CePt2Si2 (P4/nmm): theory against experiment

Lattice constant a
- calculated, DFT (PBE): 4.257 Å
- calculated, DFT (PBEsol): 4.204 Å
- expt.: 4.25 Å (powder)

Band gap
- calculated, HSE06 hybrid DFT: 0.00 eV
- calculated, r2SCAN meta-GGA: 0.00 eV
- calculated, DFT (PBEsol): 0.00 eV
- calculated, optB88-vdW: 0.00 eV
- calculated, SCAN: 0.00 eV
- calculated, DFT (PBE): 0.00 eV
- expt.: 0 eV (CaBe2Ge2 type, a metal, no gap)

Lattice constant c
- calculated, DFT (PBE): 9.83 Å
- calculated, DFT (PBEsol): 9.755 Å
- expt.: 9.8 Å (powder)